Computed values

crystal & space group & case & functional & remark & result & measured \\
\hline
O3 V5 Zr1 & P31m, trigonal & with the lattice vectors of ZrAg$_5$O$_3$ & PBEsol & doubtful: the run may have ended in a false, metastable or unconverged electronic or spin state & total magnetic moment per atom 0.4 Bohr magnetons per atom & - \\
Ir1 Rh1 Sr1 & Imma, orthorhombic & - & MS-B86bl & - & mean density of states in a window of roughly ±0.2 eV centred on E$_F$ 1.014 states/eV per atom & - \\
D019 Ti$_3$In & P6$_3$/mmc, hexagonal & - & SCAN & - & theoretical bandgap 0.0 eV & - \\
Cd1 S3 Zn2 & Cc, monoclinic & at p = 2 GPa & DD-r2SCANH & - & theoretical bandgap 3.5 eV & - \\
h-BN & P6$_3$/mmc, hexagonal & uniaxial strain ∥ [11-20]: +1% & rev-vdW-DF2 & without LO-TO splitting & highest-frequency Γ mode without LO–TO splitting 1326 cm^-1 & unstrained BN (hexagonal, AA' stacking, P63/mmc): highest zone-centre phonon = 1367 cm⁻¹ (infrared spectroscopy) \\
Mg4 S3 Te3 Zn2 & P1, triclinic & - & PBEsol & - & theoretical bandgap 1.8 eV & - \\
Cu1 Ir2 Mo1 & I4/mmm, tetragonal & - & LDA & - & mean density of states in a window of roughly ±0.2 eV centred on E$_F$ 0.526 states/eV per atom; Fermi velocity averaged over the Fermi surface 5.311 10⁵ m/s & - \\
As1 K2 Li4 Sb1 & Pmm2, orthorhombic & - & PBEsol & - & electron effective mass 0.23 m0 & - \\
orthorhombic SiS2 & Ibam & - & rev-vdW-DF2 & - & volume per atom 24 A^3/atom & volume = 24.65 Å³/atom (diffraction) \\
Bi2 Na1 Rb1 Se4 & C2, monoclinic & with the lattice vectors of NaRbBi$_2$S$_4$ & r2SCAN & without LO-TO splitting & highest-frequency Γ mode without LO–TO splitting 188 cm^-1 & - \\
Mg1 Pb2 S2 Se1 & I4/mmm, tetragonal & - & PET-OMAD-S (machine-learned potential) & - & bulk modulus B$_0$ 52 GPa & - \\
Au4 Sb1 Sn1 & P4mm, tetragonal & - & HSE06 & - & mean density of states in a window of roughly ±0.4 eV centred on E$_F$ 0.269 states/eV per atom & - \\
Ir1 Sc4 Zn3 & P4/mmm, tetragonal & - & rev-vdW-DF2 & - & mean density of states in a window of roughly ±0.2 eV centred on E$_F$ 0.697 states/eV per atom & - \\
Br1 I1 In2 Te2 & Cm, monoclinic & - & HSE06+D3 & - & lowest optical phonon frequency at Γ (imaginary shown as negative) 21.91 cm^-1 & - \\
I6 In2 K3 Tl1 & Cm, monoclinic & - & LDA & - & theoretical bandgap 2.2 eV & - \\
Br1 F1 Rb1 & I4/mmm, tetragonal & with the lattice vectors of RbIF & PBEsol & - & lowest optical phonon frequency at Γ (imaginary shown as negative) 32.60 cm^-1 & - \\